* rutile tantalum dioxide, +0.5% biaxial strain in the (001) plane: PBE volume 12.1 Å³/atom; vs observed: unstrained TaO2 (I41/a): volume 11.31 Å³/atom (diffraction)
* tetragonal Cu2NF (No. 115), at 10 GPa: revPBE+D3 volume 10.8 Å³/atom